1. Y2GeSiO7 (Cm), on the lattice of La2GeSiO7: HSE06@PBE computed smallest direct gap 5.495 eV
2. LaY (P3m1): MACE-MPA-0 (machine-learned potential) volume 34.9 Å³/atom
3. SnSiC$_{2}$ (R3m), +0.8% biaxial strain in the (0001) plane: PBE0@PBE computed band gap 2.41 eV
4. Sr$_{2}$ZrSnO$_{6}$ (I4/m), +1.5% biaxial strain in the (100) plane: DFT (PBEsol) (remark: doubtful) mean electron effective mass 0.50 m_e
5. Nb$_{5}$Se$_{4}$ (I4/m): r2SCAN meta-GGA formation energy -0.80 eV/atom
6. Sn$_{3}$Ge$_{4}$Si$_{3}$ (Cm), +0.8% biaxial strain in the (100) plane: DFT (PBE) volume 26.5 Å³/atom
7. Mg$_{3}$Sn (Pm-3m): MS2 (remark: doubtful) mean Fermi velocity 9.836 10⁵ m/s
8. Co$_{4}$InGaO$_{7}$ (P6$_{3}$/mmc): PBE+U net magnetic moment 0.00 μB/atom
9. KTiOSe (Pmm2), -1.5% biaxial strain in the (100) plane: DFT (PBEsol) volume 22.6 Å³/atom
10. WTe2, sheet, +1% biaxial strain in its plane: PET-OMAD-S (machine-learned potential) energy relative to the unstrained cell 2.111 meV/atom, mean in-plane stress, positive in tension 0.918 N/m
11. In$_{6}$AlAs$_{7}$ (Cm), +0.8% uniaxial strain along [100]: DFT (PBEsol) energy relative to the unstrained cell 0.302 meV/atom, uniaxial stress, positive in tension 0.440 GPa
12. V2CO (R-3m), +1% biaxial strain in the (0001) plane: DFT (PBE) volume 9.5 Å³/atom
13. zinc telluride (P6$_{3}$mc), at 4 GPa: PET-MAD-S 1.6+D3(BJ) (machine-learned potential) volume 26.1 Å³/atom; vs expt.: ZnTe (F-43m) at ambient pressure: volume = 28.22 Å³/atom (diffraction)
14. L12 FeCu$_{3}$ (Pm-3m): r2SCAN meta-GGA (remark: not the ground state) net magnetic moment 0.75 μB/atom
15. Li3AsO4 (Pmn21), +1.2% uniaxial strain along [001]: DFT-LDA hole mass (harmonic mean over directions) 2.857 m_e
16. Tl$_{2}$BiSbTe$_{4}$ (C2/m): PET-MAD-S 1.6 (machine-learned potential) formation energy -0.33 eV/atom
17. γ-cuprous chloride, +4.5% uniaxial strain along [110]: GFN1-xTB (tight binding) energy relative to the unstrained cell 5.022 meV/atom, uniaxial stress, positive in tension 1.787 GPa
18. cerium tritelluride, free-standing 2D crystal: DFT (PBE) computed band gap 0.00 eV
19. TaNbO5 (P2/m), -2.4% biaxial strain in the (001) plane: DFT (PBEsol) energy relative to the unstrained cell 4.792 meV/atom, mean in-plane stress, positive in tension -1.597 GPa
20. Li$_{4}$Zr$_{2}$SiGeO$_{10}$ (P-4m2): MACE-MPA-0 (machine-learned potential) volume 11.6 Å³/atom
21. Pt2Se3Te (P-3m1), +1% biaxial strain in the (0001) plane: r2SCAN+D3(BJ) lattice constant a 3.861 Å, lattice constant c 20.09 Å, density 9.664 g/cm³, mean distance to the nearest neighbour 2.574 Å, shortest distance from Pt to its first shell of neighbours 2.545 Å, longest distance from Pt to its first shell of neighbours 2.657 Å
22. Li$_{2}$TaVO$_{6}$ (R-3): MACE-MPA-0+D3(BJ) (machine-learned potential) lowest optical phonon at the zone centre (negative if imaginary) -120.1 cm⁻¹
23. tin(II) telluride (R-3m): DFT-LDA (remark: doubtful) density of states within about 0.2 eV of the Fermi level 0.067 states/eV per atom
24. MoReSe$_{4}$ (P-6m2), on the lattice of MoReS4: DFT-LDA density of states at the Fermi level 0.450 states/eV per atom